crystal	space group	case	theory	remark	result	observed
SnSiO4	Cmmm	-	WC	-	computed energy band gap 2.07 eV	-
AlLiO2	P41212, #92	(001) biaxial strain, ε = +0.8%	PBE	-	conduction-band effective mass 0.46 m_e	-
SnFeP2O8	P21/m, #11	-	PBE+U	-	unit cell dimension a 5.021 Å; unit cell dimension b 6.063 Å; cell parameter along the c axis 10.09 Å; angle between the a and c axes of the conventional cell 91.00 °	-
PdAuPb4Sb4	C222	-	MACE-MPA-0 (machine-learned potential)	-	atomic volume 28.2 A^3/atom	-
SnGe	I212121	-1.6% biaxial strain in the (001) plane	LDA	-	density of states within about 0.2 eV of the Fermi energy 0.054 states/eV per atom	-
PdTeSe	P21/c, #14	uniaxially strained by +1.6% along [001]	PBEsol	doubtful: this method may have relaxed the cell to another structure than the given one	strain energy 1.607 meV per atom; longitudinal stress in uniaxial tension (+) or compression (−) 1.413 GPa	-
Tl2MgC2	P-3m1, #164	-	revPBE	-	density of states within about 0.2 eV of the Fermi energy 0.399 states/eV per atom	-
chalcopyrite ZnGeAs2	I-42d, #122	(110) biaxial strain, ε = -1.5%	r2SCAN	-	computed direct gap Eg,dir 0.734 eV	unstrained ZnGeAs2 (chalcopyrite, I-42d): band gap = 1.15 eV (300 K)
InCuO	Cmme	-	r2SCAN+D3(BJ)	-	atomic volume 17.1 A^3/atom	-
beta-tin Ge	-	-	PET-OMAD-S (machine-learned potential)	-	atomic volume 18.3 A^3/atom	Ge (Fd-3m): volume = 22.64 Å³/atom (298 K, diffraction)
ZnSiN2	P3m1	+2.4% biaxial strain in the (0001) plane	LDA	without LO-TO splitting	maximum zone-center phonon frequency (no LO-TO splitting) 994 cm⁻¹	-
PtGe	R-3m	-	rev-vdW-DF2	-	computed energy band gap 0.00 eV	PtGe (B31, Pnma): band gap = 0 eV (a metal, no gap)
MnZnSe2	P3m1	-	PBEsol	-	atomic volume 23.5 A^3/atom	-
ordered HfNiGe0.5Si1.5	Pm, #6	-	PBE	-	E_f -0.42 eV per atom	-
VTiGe2	Pmm2, #25	[001], [010] shear strain component = +2.25%	PBE	-	density of states within about 0.2 eV of the Fermi energy 0.671 states/eV per atom; mean Fermi velocity ⟨vF⟩ 3.892 10⁵ m/s; strain energy 2.337 meV per atom; stress in shear 2.169 GPa	-
HgCd2S2Se	P3m1, #156	(0001) biaxial strain, ε∥ = +1.6%, ε⊥ = 0	PET-OMAD-S (machine-learned potential)	-	lowest optical phonon frequency at Γ (imaginary shown as negative) 26.04 cm⁻¹	-
NaLi2F3	I4/mmm	+2% uniaxial strain along [001]	SevenNet-l3i5 (machine-learned potential)	-	strain energy 0.980 meV per atom; longitudinal stress in uniaxial tension (+) or compression (−) 1.472 GPa	-
ReVSe4	P-6m2, #187	-	PBE+D3(BJ)	-	atomic volume 19.0 A^3/atom	-
ordered HfSn0.5Si0.5O4	Imm2, #44	-	RPBE	doubtful: it includes the strain energy of another functional's geometry	E_f -2.45 eV per atom	-
GaTi6Sb	P-6m2, #187	at a pressure of 7.5 GPa	PBE	-	atomic volume 16.2 A^3/atom	-
VNaS2	P-3m1, #164	-	AM05	-	net magnetic moment μ 0.50 μB/atom	-
Cu3Mn4YO12	Im-3, #204	-	r2SCAN	-	largest on-site spin moment 3.350 μB	-
ordered Ga4Sn0.5Ge0.5O8	P-1, #2	(010) biaxial strain, ε = -3%	PBEsol	-	strain energy 18.58 meV per atom; mean in-plane stress (negative in compression) -8.862 GPa	-
MoSe2	-	2D sheet	MS2	-	E_f -0.69 eV per atom	-